DFT results

rhombohedral Pb4CdSTe4 (space group R3m, no. 160) by r²SCAN (remark: doubtful) → mean electron effective mass 0.16 electron masses
tetragonal MnFe2Ni (space group P4mm, no. 99) by LAK → density of states within about 0.4 eV of the Fermi level 0.572 states/eV per atom, spin polarisation near the Fermi level -56.17 %, largest spin moment on one atom 3.560 μB
Pt2GeSi (space group Pmn21), (100) surface, 3.7 Å film by PBE → mean distance to the nearest neighbour 2.463 Å, distance between the film's outermost nuclei 2.990 Å, shortest distance between two atoms 2.424 Å
trigonal In2AlSb2As(11-20) surface (space group P3m1, no. 156), d_slab = 8.9 Å by PBE+D3 → computed band gap 0.9 eV
trigonal SnSi2Ge3(11-20) surface (space group P3m1, no. 156), H-passivated thin film, t = 4.0 Å by LDA → computed smallest direct gap 1.978 eV
orthorhombic NiGe(010) surface (space group Pnma, no. 62), d_slab = 6.8 Å by PBE → work function 4.6 eV
AgInTe2 (space group R3m) by PBE → lattice constant a 4.662 Å, lattice constant c 22.45 Å
B2 NiAl(110) surface, d_slab = 8.2 Å by PBE → density of states within about 0.2 eV of the Fermi level 0.504 states/eV per atom
trigonal CaMgTe2(11-20) surface (space group P3m1, no. 156), d_slab = 4.7 Å by PET-OMAD-S (machine-learned potential) → surface energy 0.2 J/m²
orthorhombic ordered Sn0.5Ge0.5O2 (space group Cmmm, no. 65), Si(Ge) center, substitution level 1/4 by HSE06@PBE → computed widest gap near the Fermi level 3.062 eV, computed gap between filled and empty levels 3.062 eV
NaH (space group Fm-3m), (110) surface, 5.1 Å film by GLLB-SC → computed band gap 6.9 eV
MgIn2, (010) film, ~9 Å thick ({001} of the parent tetragonal lattice), outermost In replaced by Ga by PBEsol → density of states within about 0.2 eV of the Fermi level 0.425 states/eV per atom
Al2CO (space group P-6m2), (11-20) surface, 5.2 Å film by r²SCAN (remark: doubtful: it includes the strain energy of another functional's geometry) → surface energy 1.5 J/m²
Y2AlInN4 (space group Pmm2) by PET-OMAD-S (machine-learned potential) → formation energy -1.1 eV per atom
MgZnI4 (space group P2/m), sheet, 1 layer by r²SCAN+D3(BJ) → mean electron effective mass 0.39 electron masses
trigonal Te (space group P3121) by PBEsol → volume 32 Å³ per atom [measured: volume 34.00 Å³/atom (diffraction)]
NiCdSn2, (10-10) film, about 7 Å thick (on the ordered crystal's own axes), with Pb for the outermost Sn by PBEsol → density of states within about 0.2 eV of the Fermi level 0.735 states/eV per atom
monoclinic HfZrNiP(010) surface (space group P2_1/m, no. 11), d_slab = 5.4 Å by PBE → mean distance to the nearest neighbour 2.458 Å, distance between the film's outermost nuclei 3.790 Å, shortest distance between two atoms 2.325 Å
trigonal Ge2SiC(11-20) surface (space group P3m1, no. 156), d_slab = 7.1 Å by PBEsol → electron affinity 4.6 eV
2H-TaS2 (space group P63/mmc), sheet, 2 layers by rVV10 → cleavage energy 0.5 J/m²
tetragonal ZnAlGaSe4 (space group I-4, no. 82) by PBEsol → elastic constant C33 67.54 GPa, elastic constant C44 36.12 GPa, highest zone-centre vibration of the computed cell 365.3 cm⁻¹, energy of mixing from ZnAl2Se4 and ZnGa2Se4 in the I-4 structure 1.594 meV/atom, Poisson's ratio (Hill average) 0.247, longitudinal speed of sound in a polycrystal 3.993 km/s
hexagonal ZrC (space group P6_3/mmc, no. 194) by PBEsol (remark: doubtful) → density of states within about 0.4 eV of the Fermi level 0.179 states/eV per atom
HfIrSi2 (space group Pmn21), (110) surface, 9.9 Å film by PBE → mean distance to the nearest neighbour 2.490 Å, distance between the film's outermost nuclei 9.632 Å, shortest distance between two atoms 2.291 Å
AlGa7Te2Se2S4, sheet by PBEsol (remark: doubtful) → ionization potential 5.5 eV
tetragonal ordered In0.125Ga0.875Se (space group P-42m, no. 111) by AM05 (remark: doubtful: it includes the strain energy of another functional's geometry) → energy of mixing from InSe and GaSe in the I4/mcm structure 21.22 meV/atom
CaHfS3 (space group Pnma) by PBEsol → computed band gap 0.5 eV
orthorhombic HfNbTi2O8 (space group Cmm2, no. 35), neutral V(Ti) center (site 2 of 2), 24-atom supercell, elemental reference states by r²SCAN (remark: doubtful: it includes the strain energy of another functional's geometry) → formation energy 10.1 eV
orthorhombic InB2P3(100) surface (space group Imm2, no. 44), d_slab = 5.1 Å by PBEsol (remark: doubtful) → density of states within about 0.2 eV of the Fermi level 0.202 states/eV per atom
Sn3Ge3P5N3 (space group P-6) by PBE (remark: doubtful: it includes the strain energy of another functional's geometry) → energy of mixing from Sn3Ge3N8 and Sn3Ge3P8 in the P-6 structure 264.6 meV/atom
monoclinic AuCoNi2Sn4 (space group P2/m, no. 10) by PET-OMat-S (machine-learned potential) → bulk modulus 102 GPa
orthorhombic ordered Hf0.5Ti0.5O2 (space group P2_12_12, no. 18), Nb(Ti) center, substitution level 1/4 by LDA+U → net spin moment of the cell 1 μB, largest spin moment on one atom 0.457 μB
tetragonal InBi(001) surface (space group P4/nmm, no. 129), d_slab = 14.6 Å by PW91 → work function 4.4 eV